Relaxed structures from a DFT study of Li on Bi's site in SrBi2Ta2O9 (Cmc21)

They can include metastable forms and reference structures, such as a clean host or a free molecule. Learned potentials proposed many of the starting structures, and made any amorphous part.

A periodic cell (Bi15LiO72Sr8Ta16, charge +3, atomic moments summing to 0.9 μB), relaxed in r2SCAN with forces of up to 0.24 eV/Å left:
112
Lattice="0 0 -11.1166 0 11.1055 -5.5583 12.5713 -2.7764 0" pbc="T T T"
O 10.433 8.404 -15.49
O 1.785 8.387 -15.373
O 6.321 8.336 -15.106
O 8.645 4.586 -14.175
O 4.005 7.156 -14.086
Ta 10.479 4.192 -13.999
O 0.019 6.722 -14.037
Ta 2.136 6.963 -13.977
Sr 0.041 9.729 -13.979
Bi 7.603 6.835 -13.636
Bi 5.102 9.554 -13.582
O 10.454 2.703 -12.707
O 2.153 5.462 -12.713
O 10.413 8.272 -12.708
O 1.769 2.742 -12.587
O 10.851 5.515 -12.606
O 1.764 8.296 -12.586
O 6.367 5.435 -12.507
O 6.387 8.257 -12.329
O 5.821 2.741 -11.973
O 8.575 0.983 -11.256
O 4.097 3.978 -11.309
O 0.04 4.426 -11.256
O 8.624 6.493 -11.3
O 12.526 7.185 -11.282
Sr 0.022 1.362 -11.177
Ta 10.389 1.378 -11.21
O 4.713 2.739 -11.223
Ta 1.915 4.189 -11.209
Sr 12.564 4.218 -11.204
Ta 10.559 6.967 -11.208
O 4.001 9.363 -11.183
Ta 2.175 9.713 -11.198
Li 4.92 0.187 -10.872
Bi 7.719 4.613 -10.818
Bi 7.567 -1.232 -10.703
Bi 5.014 7.141 -10.73
O 2.153 5.645 -9.96
O 2.179 0.097 -9.907
O 10.501 2.856 -9.948
O 10.4 8.425 -9.92
O 10.889 0.07 -9.843
O 1.806 2.837 -9.814
O 10.887 5.615 -9.827
O 1.682 8.393 -9.829
O 6.302 5.63 -9.618
O 6.217 -0.069 -9.473
O 6.331 8.411 -9.548
O 8.638 4.562 -8.622
O 3.977 7.329 -8.611
O 12.555 -1.619 -8.513
O 8.65 -0.933 -8.491
O 0.032 6.715 -8.488
Ta 10.54 -1.365 -8.437
Ta 2.206 1.421 -8.399
Sr 12.565 1.406 -8.397
Ta 10.495 4.193 -8.439
Ta 2.11 6.974 -8.44
Sr 0.039 9.743 -8.39
O 4 1.794 -8.247
Bi 7.58 1.068 -7.953
Bi 7.524 6.757 -7.959
Bi 5.029 9.537 -8.027
Bi 4.883 3.958 -7.718
O 10.457 2.716 -7.169
O 2.168 5.478 -7.184
O 2.087 -0.072 -7.131
O 10.878 5.517 -7.052
O 10.464 8.276 -7.146
O 10.91 -0.029 -7.046
O 1.671 2.746 -7.042
O 1.798 8.293 -7.032
O 6.345 2.702 -6.774
O 6.27 8.223 -6.79
O 6.295 -0.142 -6.733
O 6.24 5.488 -6.737
O 8.613 1.001 -5.846
O 3.956 3.84 -5.764
Ta 10.456 1.381 -5.671
Ta 2.019 4.178 -5.654
O 0.019 4.451 -5.741
O 8.621 6.526 -5.746
O 4.019 9.491 -5.715
O 0.034 9.957 -5.703
Sr 0.031 1.387 -5.643
Ta 10.463 6.93 -5.649
Sr 0.023 6.984 -5.624
Ta 2.122 9.743 -5.637
Bi 7.556 -1.308 -5.257
Bi 7.605 4.312 -5.251
Bi 5.012 7.147 -5.272
Bi 5.064 1.531 -5.148
O 2.055 0.074 -4.357
O 10.468 2.839 -4.38
O 2.098 5.625 -4.373
O 10.875 0.064 -4.288
O 1.704 2.839 -4.266
O 10.903 5.607 -4.277
O 6.269 5.65 -4.067
O 6.328 0.062 -4.01
O 6.288 2.95 -3.957
O 3.974 1.74 -3.065
O 12.542 -1.586 -2.924
Ta 10.541 -1.36 -2.859
O 8.651 -0.862 -2.89
Ta 2.158 1.42 -2.879
Sr 12.555 1.428 -2.894
Bi 5.048 4.336 -2.756
Bi 7.587 0.984 -2.409
O 2.112 -0.044 -1.59
O 10.901 -0.004 -1.469
O 6.266 -0.171 -1.205

A periodic cell (Bi15LiO72Sr8Ta16, charge +1, atomic moments summing to 0.8 μB), relaxed in r2SCAN with forces of up to 0.16 eV/Å left:
112
Lattice="0 0 -11.1166 0 11.1055 -5.5583 12.5713 -2.7764 0" pbc="T T T"
O 10.424 8.405 -15.524
O 1.702 8.369 -15.406
O 6.289 8.606 -15.22
O 0.01 6.688 -14.111
O 3.948 7.397 -14.102
Ta 10.468 4.183 -13.99
O 8.624 4.594 -14.001
Ta 2.082 6.954 -14.004
Sr 0.001 9.742 -14.006
Bi 5.013 3.96 -13.563
Bi 7.574 6.792 -13.566
Bi 4.979 9.511 -13.427
O 10.473 2.687 -12.742
O 2.1 5.476 -12.735
O 10.39 8.215 -12.746
O 1.678 2.708 -12.622
O 10.929 5.485 -12.612
O 1.669 8.267 -12.617
O 6.321 2.744 -12.397
O 6.292 5.489 -12.371
O 6.268 8.195 -12.342
O 8.641 0.962 -11.381
O 3.949 3.758 -11.419
O 8.628 6.425 -11.359
O 3.939 9.335 -11.393
O 0.002 4.378 -11.278
O 12.541 7.174 -11.262
Sr 0.009 1.375 -11.173
Ta 10.48 1.358 -11.223
Ta 2.133 4.134 -11.229
Sr 0.01 6.895 -11.193
Ta 10.508 6.918 -11.231
Ta 2.078 9.699 -11.23
Bi 7.65 -1.554 -11.096
Li 5.027 2.125 -11.13
Bi 7.598 4.427 -10.956
Bi 5.029 7.028 -10.737
O 10.439 2.84 -9.959
O 2.135 5.608 -9.952
O 10.42 8.389 -9.975
O 2.135 0.058 -9.917
O 1.701 8.357 -9.85
O 10.861 0.044 -9.837
O 1.754 2.805 -9.823
O 10.856 5.587 -9.834
O 6.128 1.331 -9.685
O 6.257 2.67 -9.596
O 6.28 5.526 -9.629
O 6.279 8.351 -9.552
O 8.593 -0.956 -8.572
O 12.513 -1.628 -8.512
Sr 12.564 1.376 -8.453
O 12.562 3.903 -8.518
O 8.622 4.547 -8.514
O 3.956 7.302 -8.527
Ta 10.439 -1.376 -8.446
Ta 2.127 1.407 -8.423
Ta 10.468 4.159 -8.448
Ta 2.102 6.95 -8.441
Sr 0.004 9.705 -8.413
O 3.909 1.777 -8.182
Bi 7.549 6.602 -8.032
Bi 5.023 9.534 -7.952
Bi 7.755 1.163 -7.759
Bi 4.95 3.879 -7.827
O 2.014 -0.099 -7.16
O 10.422 2.661 -7.184
O 2.098 5.459 -7.178
O 10.512 8.232 -7.188
O 1.688 8.273 -7.068
O 10.834 -0.057 -7.043
O 1.603 2.739 -7.045
O 10.862 5.479 -7.047
O 6.325 -0.12 -6.78
O 6.242 5.427 -6.757
O 6.344 8.199 -6.788
O 6.367 2.673 -6.731
O 3.934 3.774 -5.839
O 8.606 6.656 -5.811
O 3.933 9.277 -5.823
Sr 12.558 -1.412 -5.664
O 8.623 0.995 -5.73
O 12.55 1.66 -5.707
Ta 2.062 4.144 -5.671
Ta 10.474 6.921 -5.671
Ta 2.106 9.718 -5.657
O 0.006 9.949 -5.718
Ta 10.516 1.386 -5.636
Sr 0.006 6.962 -5.646
Bi 5.066 1.493 -5.185
Bi 7.507 4.336 -5.187
Bi 4.994 7.168 -5.171
Bi 7.553 -1.28 -5.088
O 2.137 0.047 -4.388
O 10.423 2.863 -4.391
O 2.147 5.617 -4.394
O 10.872 0.045 -4.269
O 1.696 2.821 -4.288
O 10.843 5.599 -4.278
O 6.249 0.038 -3.964
O 6.273 2.899 -4.047
O 6.302 5.733 -4.001
O 8.626 -1.097 -2.95
O 0.009 1.118 -3.005
O 3.948 1.782 -3.005
Ta 10.496 -1.393 -2.884
Ta 2.098 1.394 -2.886
Sr 0.009 4.17 -2.833
Bi 7.529 1.22 -2.263
O 2.109 -0.081 -1.612
O 10.894 -0.079 -1.5
O 6.34 -0.231 -1.151

A periodic cell (Bi15LiO72Sr8Ta16, charge +1, atomic moments summing to 0.9 μB), relaxed in r2SCAN with forces of up to 0.21 eV/Å left:
112
Lattice="0 0 -11.1166 0 11.1055 -5.5583 12.5713 -2.7764 0" pbc="T T T"
O 10.374 8.449 -15.592
O 1.673 8.364 -15.404
O 6.406 8.466 -15.142
O 12.569 3.916 -14.068
O 3.952 7.364 -14.106
Ta 10.474 4.186 -13.982
O 8.618 4.53 -14.03
Ta 2.1 6.95 -14.011
Sr 0.016 9.733 -13.978
Bi 5.031 3.983 -13.479
Bi 7.591 6.717 -13.466
Bi 4.993 9.502 -13.428
O 10.443 2.65 -12.785
O 10.406 8.198 -12.788
O 2.128 5.482 -12.715
O 1.703 2.73 -12.615
O 10.884 5.483 -12.592
O 1.69 8.272 -12.628
O 6.377 2.745 -12.337
O 6.262 5.477 -12.263
O 6.273 8.183 -12.327
O 8.64 0.912 -11.434
O 3.943 9.353 -11.425
O 12.565 1.628 -11.277
O 3.976 3.769 -11.329
O 8.619 6.572 -11.302
O 0.007 9.968 -11.297
Sr 0.019 1.393 -11.181
Ta 10.469 1.361 -11.23
Ta 2.149 4.14 -11.22
Sr 0.013 6.917 -11.213
Ta 10.457 6.93 -11.219
Ta 2.069 9.714 -11.238
O 6.111 -0.068 -10.791
Li 5.213 2.128 -10.795
Bi 5.074 6.991 -10.83
Bi 7.916 -1.557 -10.742
Bi 7.545 4.223 -10.679
O 10.384 2.879 -10
O 10.468 8.437 -9.999
O 2.11 0.05 -9.924
O 2.155 5.61 -9.925
O 1.714 8.368 -9.851
O 10.855 0.074 -9.83
O 1.73 2.806 -9.827
O 10.881 5.611 -9.829
O 6.236 8.387 -9.584
O 6.254 5.603 -9.543
O 6.402 2.844 -9.435
O 8.583 -1.022 -8.724
O 12.48 -1.628 -8.536
Ta 2.213 1.414 -8.454
Ta 10.468 4.17 -8.459
O 8.629 4.586 -8.496
O 0 6.664 -8.544
Ta 10.503 -1.386 -8.434
O 4.003 1.755 -8.38
Sr 0.006 4.139 -8.437
Ta 2.049 6.942 -8.431
Sr 12.57 6.961 -8.437
O 3.923 7.399 -8.446
Bi 5.105 3.92 -8.05
Bi 7.557 6.739 -7.983
Bi 4.896 9.342 -8.008
Bi 7.633 1.316 -7.76
O 2.061 -0.067 -7.179
O 10.424 2.657 -7.234
O 2.109 5.48 -7.151
O 10.471 8.209 -7.235
O 1.678 2.727 -7.07
O 1.617 8.282 -7.072
O 10.771 -0.085 -7.037
O 10.886 5.463 -7.042
O 6.291 -0.091 -6.831
O 6.284 5.484 -6.759
O 6.324 8.297 -6.799
O 6.372 2.741 -6.678
O 8.597 1.092 -5.763
O 12.523 1.624 -5.769
O 8.61 6.646 -5.798
O 3.886 9.21 -5.833
Sr 0 1.385 -5.657
O 3.951 3.724 -5.68
Ta 2.137 4.123 -5.669
Ta 10.498 6.916 -5.682
O 12.55 7.201 -5.72
Ta 2.09 9.706 -5.663
Ta 10.513 1.41 -5.647
Sr 0.007 6.924 -5.621
Bi 7.533 4.372 -5.191
Bi 5.082 7.141 -5.171
Bi 5.014 1.59 -5.115
Bi 7.531 -1.2 -5.045
O 2.146 0.058 -4.386
O 10.446 2.898 -4.424
O 2.093 5.6 -4.38
O 10.841 0.077 -4.268
O 1.651 2.816 -4.295
O 10.845 5.624 -4.261
O 6.346 2.871 -3.956
O 6.29 5.655 -3.952
O 6.288 0.126 -3.867
O 8.623 -1.034 -2.976
O 0.011 1.143 -2.988
O 3.928 1.833 -3.05
Ta 10.483 -1.378 -2.885
Ta 2.088 1.405 -2.886
Sr 0.014 4.173 -2.843
Bi 7.598 1.406 -2.421
O 2.101 -0.078 -1.615
O 10.912 -0.091 -1.492
O 5.892 0.222 -0.967

A periodic cell (Bi15LiO72Sr8Ta16), relaxed in r2SCAN with forces of up to 0.22 eV/Å left:
112
Lattice="0 0 -11.1166 0 11.1055 -5.5583 12.5713 -2.7764 0" pbc="T T T"
O 10.416 8.427 -15.507
O 1.701 8.385 -15.396
O 6.272 8.366 -15.095
O 12.519 3.952 -14.123
O 8.615 4.599 -14.126
O 3.936 7.264 -14.053
Ta 10.467 4.192 -14.007
Ta 2.086 6.978 -13.998
Sr 0.006 9.752 -13.986
Bi 7.537 6.813 -13.596
Bi 5.056 9.58 -13.577
Bi 4.986 4.06 -13.496
O 10.435 2.695 -12.744
O 1.935 5.528 -12.724
O 10.515 8.249 -12.738
O 1.694 2.75 -12.617
O 10.846 5.499 -12.599
O 1.673 8.309 -12.619
O 6.34 2.716 -12.366
O 6.309 5.503 -12.353
O 6.301 8.254 -12.33
O 3.923 4.076 -11.499
O 8.634 0.92 -11.355
O 8.611 6.656 -11.331
O 3.945 9.337 -11.293
Sr 0.023 1.403 -11.182
Ta 10.468 1.386 -11.222
O 12.535 1.617 -11.248
Ta 2.11 4.18 -11.233
Sr 12.568 4.162 -11.198
Ta 10.493 6.954 -11.219
O 12.549 7.175 -11.245
Ta 2.118 9.719 -11.222
O 6.22 2.783 -10.893
Li 5.454 1.038 -10.814
Bi 7.691 4.517 -10.821
Bi 5.041 7.069 -10.775
Bi 7.513 -1.233 -10.726
O 10.414 2.863 -9.958
O 10.449 8.432 -9.953
O 2.146 0.069 -9.909
O 2.065 5.64 -9.935
O 10.837 0.06 -9.824
O 1.789 2.836 -9.833
O 10.817 5.607 -9.834
O 1.689 8.382 -9.835
O 6.302 5.601 -9.578
O 6.268 -0.019 -9.463
O 6.296 8.366 -9.534
O 12.565 -1.603 -8.547
O 12.533 3.944 -8.512
Sr 0.009 4.186 -8.455
O 8.587 4.527 -8.541
O 3.947 7.292 -8.526
Ta 10.518 -1.363 -8.433
O 8.64 -0.994 -8.405
Ta 2.175 1.427 -8.435
Ta 10.455 4.179 -8.435
Ta 2.094 6.978 -8.447
Sr 12.564 6.952 -8.421
O 3.975 1.793 -8.289
Bi 7.598 1.048 -7.946
Bi 7.509 6.717 -7.946
Bi 5.01 9.513 -7.939
Bi 4.91 3.93 -7.784
O 10.446 2.689 -7.182
O 2.08 5.493 -7.174
O 10.463 8.254 -7.181
O 2.059 -0.055 -7.143
O 1.647 2.754 -7.058
O 1.686 8.3 -7.059
O 10.923 -0.037 -7.044
O 10.842 5.509 -7.05
O 6.325 2.671 -6.815
O 6.279 -0.13 -6.716
O 6.21 5.462 -6.728
O 6.279 8.21 -6.747
O 8.624 0.955 -5.825
O 3.929 3.842 -5.835
O 3.94 9.319 -5.776
Ta 10.463 1.378 -5.666
O 12.562 1.678 -5.712
Ta 2.024 4.174 -5.666
O 8.605 6.564 -5.746
Ta 10.449 6.948 -5.658
O 12.568 7.202 -5.714
Ta 2.105 9.732 -5.654
Sr 0.017 1.366 -5.649
Sr 12.556 4.2 -5.647
Bi 7.526 -1.322 -5.198
Bi 5.012 7.071 -5.201
Bi 5.084 1.507 -5.143
Bi 7.549 4.317 -5.149
O 2.113 0.077 -4.368
O 10.388 2.86 -4.405
O 2.104 5.628 -4.379
O 10.874 0.069 -4.273
O 1.695 2.838 -4.283
O 10.856 5.628 -4.278
O 6.282 0.024 -3.977
O 6.332 2.836 -3.963
O 6.268 5.644 -3.995
O 0 1.153 -2.963
O 3.949 1.796 -3.016
Ta 10.501 -1.367 -2.877
O 8.631 -0.992 -2.949
Ta 2.113 1.415 -2.878
Sr 12.563 1.424 -2.85
Bi 7.61 1.058 -2.39
O 2.108 -0.049 -1.594
O 10.899 -0.047 -1.497
O 6.272 -0.145 -1.187

A periodic cell (Bi15LiO72Sr8Ta16, charge -2), relaxed in r2SCAN with forces of up to 0.22 eV/Å left:
112
Lattice="0 0 -11.1166 0 11.1055 -5.5583 12.5713 -2.7764 0" pbc="T T T"
O 10.467 8.397 -15.528
O 1.674 8.368 -15.408
O 6.278 8.4 -15.153
O 12.548 3.916 -14.093
O 8.622 4.553 -14.109
O 3.935 7.287 -14.137
Ta 10.465 4.177 -14.021
Ta 2.098 6.948 -14.023
Sr 0.006 9.741 -13.991
Bi 7.531 6.758 -13.555
Bi 5.076 9.611 -13.64
Bi 5.023 3.933 -13.467
O 10.483 8.234 -12.75
O 10.442 2.687 -12.747
O 2.041 5.483 -12.738
O 1.714 2.727 -12.615
O 10.876 5.486 -12.62
O 1.698 8.27 -12.627
O 6.289 8.256 -12.389
O 6.343 2.703 -12.33
O 6.268 5.475 -12.349
O 3.967 3.944 -11.369
O 8.624 6.591 -11.36
O 8.606 1.01 -11.301
O 12.543 1.606 -11.287
O 12.565 7.165 -11.298
O 3.941 9.34 -11.295
Sr 0.009 1.39 -11.196
Ta 10.463 1.375 -11.231
Ta 2.141 4.15 -11.235
Sr 0.007 6.915 -11.213
Ta 10.467 6.917 -11.238
Ta 2.105 9.695 -11.239
Bi 7.52 -1.194 -10.774
Bi 7.484 4.261 -10.776
Bi 5.037 7.137 -10.8
Li 5.686 1.548 -10.744
O 10.432 2.854 -9.961
O 2.068 5.616 -9.95
O 10.486 8.394 -9.964
O 2.13 0.05 -9.929
O 10.855 0.047 -9.84
O 1.76 2.817 -9.836
O 10.867 5.59 -9.846
O 1.677 8.363 -9.846
O 6.257 5.642 -9.599
O 6.298 8.423 -9.579
O 6.258 0.039 -9.547
O 6.411 2.859 -9.477
O 3.936 7.301 -8.576
O 12.565 -1.62 -8.535
Ta 10.47 -1.384 -8.455
O 8.627 -1.057 -8.543
O 12.557 3.9 -8.515
O 8.636 4.579 -8.503
Ta 2.1 6.951 -8.453
Ta 2.159 1.401 -8.448
Sr 0.006 4.156 -8.438
Ta 10.468 4.173 -8.447
Sr 0 9.725 -8.437
O 3.96 1.765 -8.298
Bi 7.479 1.236 -8.099
Bi 5.058 3.887 -8.095
Bi 7.521 6.727 -8.008
Bi 5.055 9.558 -7.991
O 2.074 -0.086 -7.167
O 10.432 2.681 -7.185
O 2.108 5.47 -7.176
O 10.448 8.234 -7.199
O 10.862 -0.063 -7.057
O 1.652 2.726 -7.06
O 10.899 5.492 -7.059
O 1.686 8.271 -7.067
O 6.258 -0.074 -6.801
O 6.313 2.674 -6.768
O 6.263 5.425 -6.809
O 6.279 8.2 -6.799
O 3.931 3.753 -5.752
O 8.629 6.547 -5.794
O 3.933 9.275 -5.774
O 0.005 9.974 -5.752
O 8.623 0.974 -5.701
Sr 0 1.36 -5.666
Ta 10.457 1.366 -5.674
O 12.556 1.636 -5.742
Ta 2.098 4.133 -5.682
Sr 0 6.92 -5.654
Ta 10.467 6.927 -5.686
Ta 2.11 9.711 -5.671
Bi 7.541 -1.181 -5.225
Bi 5.021 1.567 -5.243
Bi 7.513 4.317 -5.232
Bi 5.025 7.077 -5.234
O 2.088 0.06 -4.387
O 10.444 2.848 -4.402
O 2.088 5.611 -4.398
O 10.903 0.039 -4.283
O 1.671 2.811 -4.284
O 10.874 5.603 -4.29
O 6.25 0.083 -4.016
O 6.307 2.836 -4.019
O 6.277 5.637 -4.03
O 8.629 -1.033 -3.047
O 3.94 1.762 -3.026
Ta 10.466 -1.378 -2.904
O 0.004 1.138 -2.932
Ta 2.104 1.396 -2.894
Sr 0.002 4.173 -2.868
Bi 7.495 1.242 -2.422
O 2.127 -0.085 -1.618
O 10.846 -0.066 -1.5
O 6.299 -0.137 -1.263

A periodic cell (Bi15LiO72Sr8Ta16, charge -2), relaxed in r2SCAN with forces of up to 0.19 eV/Å left:
112
Lattice="0 0 -11.1166 0 11.1055 -5.5583 12.5713 -2.7764 0" pbc="T T T"
O 10.46 8.402 -15.532
O 1.672 8.373 -15.402
O 6.265 8.414 -15.153
O 3.932 7.293 -14.154
O 12.561 3.912 -14.068
O 8.619 4.556 -14.108
Ta 10.459 4.181 -14.02
Ta 2.099 6.945 -14.019
Sr 0.002 9.743 -13.985
Bi 5.074 9.645 -13.651
Bi 5.018 3.949 -13.501
Bi 7.507 6.782 -13.549
O 10.442 2.685 -12.753
O 10.46 8.231 -12.756
O 2.107 5.462 -12.736
O 1.679 2.722 -12.618
O 10.873 5.486 -12.618
O 1.71 8.265 -12.617
O 6.281 8.284 -12.39
O 6.331 2.732 -12.346
O 6.241 5.497 -12.34
O 8.618 6.58 -11.352
O 8.602 1.018 -11.312
O 12.545 1.615 -11.289
O 3.96 3.748 -11.333
O 12.559 7.169 -11.307
O 3.942 9.361 -11.271
Sr 12.566 -1.388 -11.191
Ta 10.46 1.38 -11.234
Ta 2.144 4.13 -11.233
Sr 0.003 6.917 -11.212
Ta 10.464 6.923 -11.239
Ta 2.105 9.702 -11.236
Bi 7.476 -1.144 -10.779
Li 5.325 2.006 -10.785
Bi 7.495 4.319 -10.764
Bi 5.036 7.175 -10.797
O 10.425 2.858 -9.966
O 2.11 5.61 -9.962
O 10.474 8.4 -9.972
O 2.122 0.055 -9.933
O 10.846 0.051 -9.841
O 1.715 2.817 -9.832
O 10.869 5.596 -9.847
O 1.674 8.364 -9.849
O 6.257 5.685 -9.592
O 6.298 8.453 -9.576
O 6.206 0.054 -9.536
O 6.375 2.919 -9.47
O 3.933 7.308 -8.57
O 12.553 -1.623 -8.524
Ta 10.448 -1.38 -8.455
O 8.613 -1.044 -8.541
Ta 2.143 1.408 -8.45
O 12.558 3.896 -8.537
O 8.637 4.593 -8.524
Ta 2.097 6.951 -8.457
Sr 12.562 1.378 -8.434
Ta 10.465 4.178 -8.449
Sr -0.001 9.727 -8.437
O 3.939 1.803 -8.328
Bi 7.42 1.277 -8.144
Bi 5.029 3.946 -8.06
Bi 7.516 6.765 -8.003
Bi 5.038 9.574 -8.004
O 2.081 -0.088 -7.173
O 10.428 2.685 -7.189
O 2.096 5.47 -7.183
O 10.439 8.23 -7.204
O 10.845 -0.062 -7.052
O 1.641 2.724 -7.054
O 10.901 5.489 -7.058
O 1.679 8.268 -7.068
O 6.234 -0.038 -6.803
O 6.288 2.697 -6.773
O 6.268 5.445 -6.806
O 6.266 8.217 -6.803
O 3.92 3.776 -5.759
O 8.629 6.541 -5.786
O 3.927 9.276 -5.774
O 0.001 9.974 -5.75
Sr 12.56 -1.413 -5.665
O 8.611 1 -5.679
Ta 10.443 1.372 -5.675
O 12.549 1.64 -5.745
Ta 2.08 4.136 -5.682
Ta 10.467 6.931 -5.683
Ta 2.104 9.709 -5.67
Sr -0.001 6.921 -5.646
Bi 5.009 1.577 -5.253
Bi 7.535 -1.134 -5.232
Bi 7.506 4.33 -5.231
Bi 5.008 7.099 -5.231
O 2.078 0.064 -4.387
O 10.455 2.861 -4.407
O 2.077 5.617 -4.4
O 10.895 0.045 -4.283
O 1.664 2.817 -4.283
O 10.879 5.605 -4.285
O 6.236 0.112 -4.023
O 6.277 2.865 -4.022
O 6.267 5.647 -4.023
O 8.625 -1.027 -3.055
O 3.926 1.778 -3.02
O 12.564 -1.641 -2.944
Ta 10.459 -1.375 -2.906
Ta 2.091 1.397 -2.892
Sr 12.562 1.396 -2.868
Bi 7.486 1.27 -2.407
O 2.118 -0.086 -1.62
O 10.844 -0.068 -1.498
O 6.292 -0.137 -1.294

A periodic cell (Bi15LiO72Sr8Ta16), relaxed in r2SCAN with forces of up to 0.32 eV/Å left:
112
Lattice="0 0 -11.1166 0 11.1055 -5.5583 12.5713 -2.7764 0" pbc="T T T"
O 10.417 8.435 -15.52
O 1.695 8.389 -15.392
O 6.274 8.364 -15.088
O 12.518 3.949 -14.122
O 8.615 4.593 -14.134
O 3.934 7.257 -14.061
Ta 10.467 4.19 -14.006
Ta 2.082 6.977 -13.998
Sr 0.004 9.75 -13.977
Bi 7.535 6.824 -13.59
Bi 5.06 9.586 -13.57
Bi 4.998 4.072 -13.498
O 10.427 2.683 -12.756
O 10.499 8.234 -12.753
O 1.935 5.519 -12.736
O 1.7 2.743 -12.614
O 10.842 5.488 -12.596
O 1.677 8.302 -12.615
O 6.392 2.755 -12.37
O 6.3 5.516 -12.35
O 6.303 8.259 -12.324
O 3.926 4.09 -11.502
O 8.633 0.917 -11.35
O 12.535 1.617 -11.255
O 8.611 6.639 -11.32
O 12.547 7.176 -11.26
O 3.946 9.342 -11.288
Sr 0.024 1.407 -11.178
Ta 10.467 1.387 -11.22
Ta 2.112 4.184 -11.233
Sr 12.568 4.162 -11.195
Ta 10.492 6.953 -11.218
Ta 2.119 9.719 -11.221
O 6.195 2.764 -10.898
Li 5.436 1.027 -10.786
Bi 7.672 4.508 -10.811
Bi 5.031 7.073 -10.764
Bi 7.513 -1.231 -10.724
O 10.411 2.872 -9.97
O 10.45 8.438 -9.964
O 2.153 0.074 -9.919
O 2.067 5.645 -9.945
O 10.841 0.065 -9.821
O 1.793 2.837 -9.832
O 10.827 5.612 -9.83
O 1.685 8.385 -9.834
O 6.289 5.602 -9.571
O 6.264 -0.023 -9.455
O 6.295 8.367 -9.53
O 12.564 -1.608 -8.547
O 12.535 3.935 -8.515
O 8.591 4.535 -8.545
O 3.943 7.3 -8.528
Ta 10.518 -1.365 -8.433
O 8.641 -0.992 -8.412
Ta 2.181 1.427 -8.435
Sr 0.011 4.181 -8.449
Ta 10.456 4.179 -8.434
Ta 2.09 6.978 -8.444
Sr 12.565 6.955 -8.416
O 3.982 1.79 -8.296
Bi 7.604 1.056 -7.945
Bi 7.504 6.722 -7.941
Bi 5.006 9.517 -7.934
Bi 4.912 3.942 -7.782
O 2.066 -0.064 -7.153
O 10.442 2.679 -7.195
O 2.093 5.48 -7.187
O 10.462 8.241 -7.194
O 1.654 2.745 -7.055
O 1.68 8.291 -7.055
O 10.92 -0.049 -7.039
O 10.844 5.501 -7.046
O 6.325 2.674 -6.818
O 6.283 -0.125 -6.715
O 6.207 5.467 -6.724
O 6.28 8.219 -6.742
O 8.625 0.96 -5.827
O 3.932 3.84 -5.829
O 3.936 9.309 -5.777
Ta 10.464 1.379 -5.669
O 12.565 1.674 -5.724
Ta 2.026 4.174 -5.666
O 8.606 6.571 -5.75
Ta 10.451 6.949 -5.658
Ta 2.1 9.732 -5.652
O 0.001 9.983 -5.721
Sr 0.019 1.368 -5.643
Sr 12.551 4.197 -5.639
Bi 7.523 -1.321 -5.19
Bi 5.008 7.077 -5.195
Bi 5.085 1.508 -5.143
Bi 7.56 4.319 -5.146
O 2.103 0.082 -4.377
O 10.397 2.864 -4.417
O 2.099 5.636 -4.392
O 10.87 0.072 -4.272
O 1.698 2.842 -4.281
O 10.857 5.633 -4.275
O 6.282 0.026 -3.975
O 6.339 2.837 -3.967
O 6.269 5.641 -3.988
O -0.001 1.154 -2.962
O 3.952 1.786 -3.02
Ta 10.5 -1.367 -2.876
O 8.63 -0.998 -2.945
Ta 2.115 1.415 -2.876
Sr 12.562 1.42 -2.845
Bi 7.609 1.058 -2.386
O 2.116 -0.06 -1.605
O 10.895 -0.055 -1.493
O 6.263 -0.133 -1.18
